Simulation summary

- YSeO (Cmce): HSE06 calculated smallest direct gap 2.249 eV, harmonic mean of the directional hole effective masses 0.376 m₀, isotropic shear modulus μ (Hill approximation) 49.26 GPa, polycrystalline Young's modulus (Hill) 127.2 GPa, polycrystalline Poisson's ratio ν (Hill average) 0.291, longitudinal acoustic velocity (polycrystalline average) 5.424 km s⁻¹
- CsKAuAs (Ama2), using the RbKAuAs cell parameters: r²SCAN+SOC calculated smallest direct gap 1.258 eV
- Al₂SiTe (I4̄2d), [001], [100] shear strain component = +2.25%: PBE0 calculated smallest direct gap 2.194 eV, strain energy 1.722 meV atom⁻¹, shear stress τ 0.932 GPa
- VNO (P2₁/c): WC calculated smallest direct gap 0.641 eV
- Lu2Hf2O5Se2 (I4/mmm), on the lattice of La2Hf2O5Se2: HSE06 calculated smallest direct gap 3.158 eV
- CaCu2Se2 (P-3m1): HSE06 calculated smallest direct gap 1.833 eV, harmonic mean of the directional hole effective masses 0.332 m₀
- TlAlF₄ (P4/mmm): r²SCAN calculated smallest direct gap 4.848 eV
- Sr₂HgO₂Cl₂ (C2/m), under biaxial strain of -1% in the (001) plane: LAK calculated smallest direct gap 4.544 eV
- ScSeF (P4/nmm): HSE06 calculated smallest direct gap 1.414 eV
- weberite-type La3TaO7 (Cmcm), +1% uniaxial strain along [100]: RS-DDH calculated smallest direct gap 5.677 eV [measured: unstrained La3TaO7 (orthorhombic weberite, Cmcm): band gap = 4.6 eV]
- NaYRuH6 (F-43m), -2.4% biaxial strain in the (111) plane: B3LYP calculated smallest direct gap 4.442 eV
- 2H-SiC (P63mc), -0.8% uniaxial strain along [1-100]: HSE06 calculated smallest direct gap 5.120 eV [measured: unstrained SiC (cubic, F-43m): smallest direct gap = 6.0 eV (300 K)]
- wolframite-type MgWO₄, under biaxial strain of +1% in the (001) plane: r²SCANh calculated smallest direct gap 4.787 eV [measured: unstrained MgWO4 (wolframite, monoclinic, P2/c): band gap = 4.06 eV]
- B4PAs2Sb (R3m): HISS+SOC calculated smallest direct gap 2.839 eV
- NaCaLuH₆ (P6̄), 5 GPa: LDA calculated smallest direct gap 3.388 eV
- GeAsSe (Pnna), uniaxially strained by +1.5% along [010]: r²SCAN+D3(BJ) calculated smallest direct gap 1.950 eV